vdW-DF3-opt2 predicts that pyrophanite (MnTiO3) in R-3 has a cell volume per atom of 10.6 Å3/atom. Experimentally, it has a volume of 10.89 Å³/atom (diffraction). r2SCAN gives orthorhombic Pb₃B₃O₁₀N in Pnma a cell volume per atom of 13.6 Å3/atom. In the lab, it shows a volume of 13.46 Å³/atom (293 K, diffraction). PBE+D3 predicts that rhombohedral K₃B₆O₁₀Br in R3m has an a of 10.151 Å and a cell length c of 8.880 Å. Experimentally, it has a = 10.115, c = 8.859 Å (single crystal). r2SCAN+rVV10 gives Ba₆Ge₂₅ clathrate an a of 14.555 Å. In the lab, Ba6Ge25 (P4132) shows a = 14.563 Å (298 K, XRD).